Ta2O5 (space group C2/m), (100) plane strained biaxially by -1%
functional: r2SCAN
a-axis lattice constant: 8.465 Å
lattice constant b: 6.697 Å
lattice parameter c: 5.547 Å
mass density: 6.073 g/cc
mean NN distance: 1.864 Å
distance from tantalum to the closest atom in its first coordination shell: 1.840 Å
observed: unstrained Ta2O5 (α, orthorhombic (low)): density = 8.3 g/cm³

MgTiCu4 (space group Cmmm)
functional: r2SCAN
mass density: 6.806 g/cc
mean NN distance: 2.568 Å
a-axis lattice constant: 4.412 Å
lattice constant b: 8.152 Å
lattice parameter c: 4.428 Å
mean Cu-site bond distance (CN = 10): 2.615 Å

PtS2 (space group Fd-3m)
functional: PBEsol
average volume per atom: 20.6 A^3/atom
observed: PtS2 (P-3m1): volume = 18.26 Å³/atom (diffraction)

In2Al5As4P3 (space group R3m), (0001) plane strained biaxially by -0.5%
functional: HSE06
theoretical direct band gap: 1.954 eV

La4Pd3O8 (space group I4/mmm), +1.6% biaxial strain in the (001) plane
functional: MACE-MPA-0 (machine-learned potential)
E(ε) − E(0): 8.497 meV atom⁻¹
⟨σ∥⟩ (tension positive): 5.593 GPa

CaS2 (space group I4/mcm)
functional: PET-OMat-S (machine-learned potential)
average volume per atom: 21.2 A^3/atom

Al2B3N5 (space group I-4m2), +2% biaxial strain in the (100) plane, other dimensions held
functional: mBJ
theoretical electronic band gap: 3.94 eV

MgLa2SiO6 (space group R-3)
functional: SevenNet-l3i5 (machine-learned potential)
remark: without LO-TO splitting
maximum zone-center phonon frequency (no LO-TO splitting): 737 cm^-1

RbGaGeBr6 (space group P312)
functional: MACE-MPA-0 (machine-learned potential)
average volume per atom: 37.9 A^3/atom

SrIrRhO6 (space group P312)
functional: LDA
remark: doubtful
formation energy from the elements: -1.66 eV atom⁻¹

Y6MoO12 (space group R-3), under uniaxial strain of -1.5% in the [11-20] direction
functional: HSE06
theoretical direct band gap: 3.714 eV

Pd9In2Sn (space group P-3m1)
functional: revTPSS
remark: doubtful: it includes the strain energy of another functional's geometry
formation energy from the elements: -0.51 eV atom⁻¹

SrPdO3 (space group P63mc)
functional: r2SCAN
mh* (harmonic average over directions): 2.408 m_0

Sr4CaCdO6 (space group C2/m)
functional: r2SCAN
theoretical electronic band gap: 3.35 eV

CaCd2ZnSe4 (space group R3m)
functional: r2SCAN
mh* (harmonic average over directions): 0.526 m_0

Cd3Zn3S2Te4 (space group Cm), (001) plane strained biaxially by +1%
functional: Stillinger-Weber (force field)
remark: without LO-TO splitting
maximum zone-center phonon frequency (no LO-TO splitting): 395 cm^-1

L12 Ni3Co (space group Pm-3m)
functional: OFR2
N(E) within ~0.4 eV of EF: 1.259 states/eV per atom
spin polarization P close to the Fermi level: -74.50 %
largest on-site spin moment: 1.718 Bohr magnetons
observed: Ni3Co (Fm-3m): ordered moment = 1.9 μB (for Co, neutron diffraction)

Sb4Se2S (space group R-3m), 1.5 GPa
functional: vdW-DF3-opt2
average volume per atom: 26.6 A^3/atom

Cs4Cd2SnSi (space group Amm2)
functional: PBEsol
B0: 13 GPa

ZnGeS2 (space group R3m)
functional: r²SCAN+rVV10
theoretical direct band gap: 1.716 eV

TiS2 (space group P4_2/mnm)
functional: optB86b-vdW
theoretical electronic band gap: 0.00 eV
observed: TiS2 (P-3m1): band gap = 0.3 eV (give or take 0.1, an indirect gap, at an unstated temperature, by angle-resolved photoemission, on a nearly stoichiometric sample)

Ba2PtCu (space group Amm2)
functional: PBEsol
remark: without LO-TO splitting
maximum zone-center phonon frequency (no LO-TO splitting): 149 cm^-1

Li4CuNBrCl (space group Imm2), (010) plane strained biaxially by -1%
functional: r²SCAN+D4
theoretical direct band gap: 1.413 eV

MnVF6 (space group R-3)
functional: PBEsol
N(E) within ~0.2 eV of EF: 0.840 states/eV per atom
spin polarization P close to the Fermi level: 100 %
GH: 25.68 GPa
Young's modulus E in the Hill approximation: 54.99 GPa
elastic stiffness c11: 46.91 GPa
elastic stiffness c12: -11.66 GPa